TiNbSn2As2 [P4mm, No. 99] / PET-MAD-S 1.6 (machine-learned potential) / volume: 20.0 Å³/atom
YHfGe [I4/mmm, No. 139] / r2SCAN / volume: 22.7 Å³/atom
Zr2WGe6 [C222, No. 21] / r2SCAN / volume: 16.9 Å³/atom
TiSe2 [P63mc], -3% biaxial strain in the (0001) plane / LDA / volume: 19.5 Å³/atom; vs experiment: unstrained TiSe2 (P-3m1): volume = 21.80 Å³/atom (diffraction)
Ti2Ag [Fmmm, No. 69] / EAM (force field) / volume: 17.9 Å³/atom
SrCd6ZnAg3 [Amm2, No. 38], at a pressure of 4 GPa / PET-OMAD-S (machine-learned potential) / volume: 20.2 Å³/atom
tetragonal SrSnO3 [I4/mcm], -1.2% uniaxial strain along [110] / rigid-ion Morse (force field) / volume: 13.3 Å³/atom; vs experiment: unstrained SrSnO3 (Pnma): volume = 13.07 Å³/atom (diffraction)
B8 AlAs / HSE06 / volume: 18.0 Å³/atom; vs experiment: AlAs (F-43m): volume = 22.67 Å³/atom (diffraction)
La3Cu2Sn4 [C2/m, No. 12], biaxially strained by -1% in the (100) plane / HSE06 / volume: 26.2 Å³/atom
Zr6MnSn2 [P-62m, No. 189], at a pressure of 6 GPa / r2SCAN / volume: 20.5 Å³/atom
C6H4N2O [P21/c, No. 14], at a pressure of 0.5 GPa / r²SCAN+D3(BJ) / volume: 9.8 Å³/atom; vs experiment: C6H4N2O (P21/c) at ambient pressure: volume = 10.66 Å³/atom (295 K, diffraction)
In3Ga3PAs5 [R3, No. 146], -1% uniaxial strain parallel to [0001] / MACE-MPA-0 (machine-learned potential) / volume: 26.2 Å³/atom
K2Ga2S3Se [R3m, No. 160] / r²SCAN+D3(BJ) / volume: 29.5 Å³/atom
Sr2Cr2O5 [Pmmm, No. 47] / PET-OMat-S (machine-learned potential) / volume: 13.4 Å³/atom
Ba2YAgO4 [P4/mmm, No. 123], at a pressure of 10 GPa / rSCAN / volume: 18.2 Å³/atom
Sn2Si3 [Imma, No. 74] / PBEsol / volume: 25.3 Å³/atom